DFT results

Crystal	Symmetry	System	Functional	Result	expt.
NaAgF2	P4/mmm	-	GGA-PBEsol	elastic stiffness constant C33 102.9 GPa; elastic stiffness constant C44 12.93 GPa; polycrystalline Poisson's ratio ν (Hill average) 0.388; longitudinal sound velocity v_l (polycrystalline) 4.042 km s⁻¹; speed of sound (shear waves, polycrystal) 1.728 km s⁻¹; Debye temperature derived from elastic moduli 241.8 K	-
AsSbSe2Te	R3m	-	PBE+D3(BJ)	elastic stiffness constant C33 50.41 GPa; elastic stiffness constant C44 35.85 GPa; polycrystalline Poisson's ratio ν (Hill average) 0.238	-
KLaTi2O6	P4/mmm	-	GGA-PBEsol	elastic stiffness constant C33 380.6 GPa; elastic stiffness constant C44 113.4 GPa	-
ScAl3O6	R-3	-	GGA-PBEsol	elastic stiffness constant C33 315.1 GPa; elastic stiffness constant C44 82.48 GPa; polycrystalline Poisson's ratio ν (Hill average) 0.243; longitudinal sound velocity v_l (polycrystalline) 9.539 km s⁻¹; speed of sound (shear waves, polycrystal) 5.555 km s⁻¹; Debye temperature derived from elastic moduli 856.8 K	-
YInN2	P4/nmm	with the lattice vectors of ScInN2	GGA-PBE	elastic stiffness constant C33 437.2 GPa; elastic stiffness constant C44 122.7 GPa; polycrystalline Poisson's ratio ν (Hill average) 0.274; longitudinal sound velocity v_l (polycrystalline) 7.541 km s⁻¹; speed of sound (shear waves, polycrystal) 4.211 km s⁻¹; Debye temperature derived from elastic moduli 604.5 K	-
SiGe	P-6m2	-	GGA-PBEsol	elastic stiffness constant C33 178.8 GPa; elastic stiffness constant C44 46.20 GPa; polycrystalline Poisson's ratio ν (Hill average) 0.235; Vickers hardness H_V from an empirical formula 7.919 GPa; longitudinal sound velocity v_l (polycrystalline) 6.209 km s⁻¹; speed of sound (shear waves, polycrystal) 3.654 km s⁻¹	-
Be3MgO4	I-42m	-	GGA-PBE	elastic stiffness constant C33 232.6 GPa; elastic stiffness constant C44 140.8 GPa; polycrystalline Poisson's ratio ν (Hill average) 0.265; longitudinal sound velocity v_l (polycrystalline) 10.27 km s⁻¹; speed of sound (shear waves, polycrystal) 5.806 km s⁻¹; Debye temperature derived from elastic moduli 956.1 K	-
Sn3N4	P31c	-	GGA-PBE	elastic stiffness constant C33 177.3 GPa; elastic stiffness constant C44 42.53 GPa	-
wurtzite AlAs	-	-	r2SCAN meta-GGA	elastic stiffness constant C33 161.1 GPa; elastic stiffness constant C44 35.83 GPa; polycrystalline Poisson's ratio ν (Hill average) 0.258; Vickers hardness H_V from an empirical formula 6.607 GPa; longitudinal sound velocity v_l (polycrystalline) 6.024 km s⁻¹; speed of sound (shear waves, polycrystal) 3.440 km s⁻¹	AlAs (F-43m): Poisson's ratio 0.27, Knoop hardness 5 GPa, longitudinal speed of sound 5.7 km/s (approximate, derived from GaAs/AlAs superlattice line frequencies with elastic model, along growth axis, Raman folded acoustic phonons)
rutile-type SiO2	-	-	GGA-PBE	elastic stiffness constant C33 689.9 GPa; elastic stiffness constant C44 226.6 GPa; polycrystalline Poisson's ratio ν (Hill average) 0.202; longitudinal sound velocity v_l (polycrystalline) 11.37 km s⁻¹; speed of sound (shear waves, polycrystal) 6.948 km s⁻¹; Debye temperature derived from elastic moduli 1139 K	C33 775 GPa (stishovite, Brillouin scattering), C44 252 GPa (stishovite (rutile structure), 298 K), Poisson's ratio 0.204 (ultrasonic sound velocities), longitudinal speed of sound 11.92 km/s (stishovite, 300 K), transverse speed of sound 7.16 km/s (stishovite, 300 K), Debye temperature 1217 K (stishovite, 298 K, from elastic constants, from room-temperature elastic moduli)
TiTaCo6	P4/mmm	-	DFT-LDA	elastic stiffness constant C33 395.7 GPa; elastic stiffness constant C44 187.1 GPa; polycrystalline Poisson's ratio ν (Hill average) 0.283; longitudinal sound velocity v_l (polycrystalline) 6.475 km s⁻¹; speed of sound (shear waves, polycrystal) 3.562 km s⁻¹; Debye temperature derived from elastic moduli 532.2 K	-
RuCo2Si6	P-3m1	-	GGA-PBEsol	elastic stiffness constant C33 297.6 GPa; elastic stiffness constant C44 72.28 GPa	-
hexagonal CdTe	-	-	GGA-PBE	elastic stiffness constant C33 61.32 GPa; elastic stiffness constant C44 11.44 GPa; polycrystalline Poisson's ratio ν (Hill average) 0.351; longitudinal sound velocity v_l (polycrystalline) 3.145 km s⁻¹; speed of sound (shear waves, polycrystal) 1.506 km s⁻¹; Debye temperature derived from elastic moduli 153.0 K	CdTe (F-43m): Poisson's ratio 0.4; CdTe (zincblende, F-43m): longitudinal speed of sound 3.35 km/s, transverse speed of sound 1.7 km/s (300 K), Debye temperature 160 K (calorimetric, low-temperature limit)
Mg2ZnPAs	P3m1	-	DFT-LDA	elastic stiffness constant C33 117.8 GPa; elastic stiffness constant C44 34.87 GPa	-
Mg5ZnO6	P4/mmm	-	PBE+U+D3(BJ)	elastic stiffness constant C33 293.2 GPa; elastic stiffness constant C44 133.0 GPa	-
6H-SiC	P63mc	started as P63mc	GFN1-xTB (tight binding)	elastic stiffness constant C33 450.3 GPa; elastic stiffness constant C44 116.3 GPa; E − E_WZ -26.67 meV per atom; polycrystalline Poisson's ratio ν (Hill average) 0.228; Vickers hardness H_V from an empirical formula 20.49 GPa; longitudinal sound velocity v_l (polycrystalline) 11.43 km s⁻¹	C33 560 GPa (6H), C44 168 GPa (6H, 300 K, ultrasonic resonance), Poisson's ratio 0.16 (α (mainly 6H), ceramic, hot-pressed, Al-based sintering aid, ultrasonic wave speeds), Knoop hardness 2480 kgf/mm² (6H), longitudinal speed of sound 13260 m/s (6H, 300 K)
B4N3P	P3m1	-	GGA-PBEsol	elastic stiffness constant C33 777.1 GPa; elastic stiffness constant C44 232.6 GPa	-
Sr3HfTi2O9	P-3m1	-	GGA-PBEsol	elastic stiffness constant C33 306.4 GPa; elastic stiffness constant C44 119.0 GPa; polycrystalline Poisson's ratio ν (Hill average) 0.247; longitudinal sound velocity v_l (polycrystalline) 7.332 km s⁻¹; speed of sound (shear waves, polycrystal) 4.250 km s⁻¹; Debye temperature derived from elastic moduli 606.0 K	-
Mg2SSe	P3m1	-	DFT-LDA	elastic stiffness constant C33 69.22 GPa; elastic stiffness constant C44 15.38 GPa; polycrystalline Poisson's ratio ν (Hill average) 0.368; longitudinal sound velocity v_l (polycrystalline) 5.217 km s⁻¹; speed of sound (shear waves, polycrystal) 2.385 km s⁻¹; Debye temperature derived from elastic moduli 277.1 K	-
Cd2SSe	P3m1	-	r2SCAN meta-GGA	elastic stiffness constant C33 88.05 GPa; elastic stiffness constant C44 13.36 GPa; polycrystalline Poisson's ratio ν (Hill average) 0.372; longitudinal sound velocity v_l (polycrystalline) 3.868 km s⁻¹; speed of sound (shear waves, polycrystal) 1.748 km s⁻¹; Debye temperature derived from elastic moduli 195.2 K	-
WN	P63/mmc	-	GGA-PBEsol	elastic stiffness constant C33 823.1 GPa; elastic stiffness constant C44 241.8 GPa	-
Na3BiO4	I-42m	-	DFT-LDA	elastic stiffness constant C33 58.55 GPa; elastic stiffness constant C44 24.55 GPa; polycrystalline Poisson's ratio ν (Hill average) 0.385; longitudinal sound velocity v_l (polycrystalline) 3.954 km s⁻¹; speed of sound (shear waves, polycrystal) 1.708 km s⁻¹; Debye temperature derived from elastic moduli 226.2 K	-
TaWS2Se2	P-6m2	-	PBE+D3(BJ)	elastic stiffness constant C33 69.89 GPa; elastic stiffness constant C44 15.88 GPa	-
MgGeN2	P3m1	-	DFT-LDA	elastic stiffness constant C33 300.9 GPa; elastic stiffness constant C44 59.31 GPa; polycrystalline Poisson's ratio ν (Hill average) 0.270; longitudinal sound velocity v_l (polycrystalline) 7.472 km s⁻¹; speed of sound (shear waves, polycrystal) 4.193 km s⁻¹; Debye temperature derived from elastic moduli 612.2 K	-